CdInGaTe$_4$ (P222, #16) / PBEsol / bulk modulus B: 31 GPa
ordered Ta$_{0.5}$Nb$_{0.5}$Co$_2$ (P$\bar{6}$m2, #187), NM calculation / WC / DOS within ~0.4 eV of E$_F$: 1.438 states/eV per atom
SnGe$_7$Se$_5$Te$_3$ (Pm, #6) / rev-vdW-DF2 / harmonic mean of the directional hole effective masses: 0.316 mₑ
Cd$_3$Zn$_3$STe$_5$ (Cm, #8), -1.5% biaxial strain parallel to (001) / Stillinger-Weber (force field) / V/N: 29 Å³ per atom
BaSrHfZrO$_6$ (P4/nmm, #129), shear strain of +4.5% between the [001] and [110] directions / PBE0@PBE / computed E$_g$: 5.8 eV
zinc-blende indium arsenide (F$\bar{4}$3m, #216), biaxially strained by +3% in the (110) plane, cell otherwise fixed / AM05 / strain energy: 19.13 meV atom⁻¹ / average in-plane stress (σ$_{xx}$ + σ$_{yy}$)/2 (tensile > 0): 3.288 GPa
HfMoN$_2$ (P$\bar{6}$m2, #187) / PBEsol / DOS within ~0.2 eV of E$_F$: 0.615 states/eV per atom / mean Fermi speed: 2.826 10⁵ m/s
forsterite (magnesium orthosilicate), under 3 GPa pressure / PBEsol / static k value: 7 [measured: Mg2SiO4 (forsterite, Pnma) at ambient pressure: static permittivity 6.2 (298 K)]
ZnCl2, sheet, +1% biaxial strain in its plane / r2SCAN+D3(BJ) / E$_{vac}$ − E$_{VBM}$: 8.2 eV
α-bismuth / PBEsol / V/N: 34 Å³ per atom [measured: volume 35.07 Å³/atom (78 K, diffraction)]
ordered In$_{0.5}$Ga$_{0.5}$S (P$\bar{3}$m1, #164) / HSE06@PBE / computed E$_g$: 1.8 eV
GeSiO4 (I-4m2) / PBE0@PBE / computed E$_g$: 6.1 eV